First-principles data

With GGA-PBE, we obtain for Hf5Al2C3 [R-3m] an electronic DOS in a window of about ±0.2 eV centered on the Fermi energy of 0.270 states/eV per atom.
Calculations on NaNiO₂ [No. 63] (ferromagnetic (110) planes stacked antiferromagnetically) with GGA-PBEsol yield a largest local magnetic moment (spin contribution) of 0.672 Bohr magnetons and a total energy minus that of the run with ferromagnetic starting moments of 15.06 meV per Ni atom. As measured, NaNiO2 (monoclinic Jahn-Teller distorted layered structure, C2/m) has an ordered moment of 1 μB (powder, for Ni, neutron diffraction).
Calculations on TaMoTe4 [P2/m] with GGA-PBE (remark: doubtful: it includes the strain energy of another functional's geometry) yield an E_form of -0.17 eV atom⁻¹.
Calculations on Ni3Al5 [P4/mmm] (+1% biaxial strain in the (001) plane) with EAM (force field) (remark: doubtful: it relaxed to a cell whose proportions differ from the given one's by over 8%) yield an atomic volume of 12.5 A^3/atom.
Calculations on thortveitite-type Mg₂As₂O₇ ((010) plane strained biaxially by +3%, remaining dimensions unchanged) with PET-OMat-S (machine-learned potential) (remark: without LO-TO splitting) yield a highest Γ-point phonon frequency of 896 cm^-1. When unstrained Mg2As2O7 (C2/m) is measured, the highest zone-centre phonon is 1006 cm⁻¹ (powder, highest infrared absorption maximum).
Calculations on ZrTaWN₃ [No. 156] with GGA-PBE yield an atomic volume of 10.9 A^3/atom.
With r²SCAN, we obtain for Sr2ZrTiO6 [P4mm] a theoretical electronic band gap of 2.51 eV.
With HSE06@PBE, we obtain for zinc-blende AlP [No. 216] (using the GaP cell parameters) a theoretical electronic band gap of 2.28 eV. Experiment gives unstrained AlP (cubic, F-43m) a band gap of 2.42 eV.
With PBE+D3, we obtain for cubic CsGeBr₃ (P = 0.5 GPa) an atomic volume of 34.2 A^3/atom.
With GGA-PBE, we obtain for Zn2CdGa2GeO8 [Cm] (-1% uniaxial strain along [010]) a maximum first-shell bond length around gallium of 2.087 Å and an average Poisson strain of 0.319 %.
With LDA, we obtain for fluorite-type CoSi₂ [No. 225] (under uniaxial strain of +0.5% in the [111] direction) an electronic DOS in a window of about ±0.2 eV centered on the Fermi energy of 0.333 states/eV per atom, an average Fermi velocity of 7.683 10⁵ m/s, an energy difference ΔE with respect to the unstrained lattice of 0.269 meV/atom and an applied uniaxial stress (σ > 0 for tension) of 1.337 GPa.
With LAK, we obtain for Ge₂Si₃C₅ [No. 156] (remark: doubtful: it includes the strain energy of another functional's geometry) an E_form of -0.02 eV atom⁻¹.
Calculations on LaAuSb₂ [No. 129] with r²SCAN yield a bulk modulus of 71 GPa.
With GGA-PBE, we obtain for YF3 [Pm-3m] a m_e* of 0.66 mₑ.
Calculations on Mg₈S₄Se₃Te [No. 156] ((0001) biaxial strain, ε = +1.5%) with LDA yield a theoretical electronic band gap of 1.00 eV.
Calculations on Na6SiWO8 [P2] (-1% biaxial strain in the (100) plane) with LDA yield a theoretical E_g (direct) of 2.949 eV.
Calculations on a two-dimensional (2D) nanosheet of CrOCl with HSE06 yield a theoretical electronic band gap of 3.36 eV.
With r²SCAN, we obtain for Y₂ScInN₄ [No. 8] ((001) biaxial strain, ε = +1%) an energy difference ΔE with respect to the unstrained lattice of 2.816 meV/atom and an average in-plane stress (σ_xx + σ_yy)/2 (tensile > 0) of 3.246 GPa.
With B3LYP, we obtain for t-ZrO₂ ((110) biaxial strain, ε = +1.5%) a theoretical E_g (direct) of 5.982 eV. As measured, ZrO2 (tetragonal, P42/nmc) has a smallest direct gap of 5.87 eV (film, nanostructure, 5 nm layers in Al2O3 nanolaminate, Al2O3 absorption subtracted, optical transmission and reflection).
Calculations on YSc₂Ga₃N₆ [No. 5] ((010) plane strained biaxially by +1.5%, remaining dimensions unchanged) with GGA-PBEsol yield an average distance from each atom to its closest neighbor of 2.141 Å, a shortest bond length from N to its first coordination sphere of 2.063 Å and a maximum first-shell bond length around nitrogen of 2.377 Å.
Calculations on Zn2SSe [P-4m2] (+0.5% biaxial strain in the (001) plane) with HSE06@PBE yield a theoretical electronic band gap of 2.50 eV.
With GGA-PBEsol, we obtain for Pd₃Fe [No. 221] (using the Ni₃Fe cell parameters) an electronic DOS in a window of about ±0.2 eV centered on the Fermi energy of 0.984 states/eV per atom, an average Fermi velocity of 3.073 10⁵ m/s, a spin polarization near the Fermi level of -51.87 %, a shear modulus (VRH average) of 203.2 GPa, a Young's modulus (Voigt–Reuss–Hill average) of 554.5 GPa and a C11 of 827.1 GPa.
With LDA, we obtain for InGa3Al2N6 [Cm] (-3% biaxial strain in the (001) plane) an atomic volume of 11.0 A^3/atom.
Calculations on NiMn₃Te₄ [No. 12] with GGA-PBE yield an E_form of -0.13 eV atom⁻¹.